Computed values

As$_4$HfMo (Cm, #8), (010) slab, 6.7 Å thick film by PET-MAD-S 1.6 (machine-learned potential) -> surface energy per unit area 1.51 J/m²
BrPPbZr (Pmn2$_1$, #31), 2D form, 2 monolayers by optB88-vdW -> WF 4.48 eV
L11 CuNi by r2SCAN -> electronic density of states near the Fermi level (within about 0.2 eV) 0.772 states/eV per atom, average band velocity magnitude at E$_F$ 4.022 10⁵ m/s, degree of spin polarisation around E$_F$ -51.50 %, largest atomic spin magnetic moment 0.408 μ_B
rhombohedral ordered Rb$_{0.5}$K$_{0.5}$H(11-20) surface (No. 166), 8.3 Å thick film by HSE06+D3(BJ) -> theoretical band gap E$_g$ 3.14 eV
orthorhombic PtSi, (100) slab, 16.8 Å thick film by PBEsol -> average nearest-neighbor distance 2.399 Å, geometric slab thickness excluding atomic radii 15.77 Å, shortest interatomic distance d$_{min}$ 2.342 Å
O$_2$PbSn (Imma, #74), (110) slab, 7.9 Å thick film by LDA -> conduction band minimum below the vacuum level 3.56 eV
tetradymite-type Sb$_2$SeTe$_2$ (R$\bar{3}$m, #166), 2D form, 2 monolayers by PBEsol+D3 -> theoretical direct gap E$_g$,dir 0.418 eV; vs lab value: bulk Sb2SeTe2 (R-3m): band gap 0.34 eV (296 K, optical transmission)
Ge$_7$SiSn$_2$ (Cm, #8), neutral point defect V$_{Sn}$ (next to 3 Ge and 1 Si), 30-atom supercell by rVV10 -> electronic density of states near the Fermi level (within about 0.4 eV) 0.233 states/eV per atom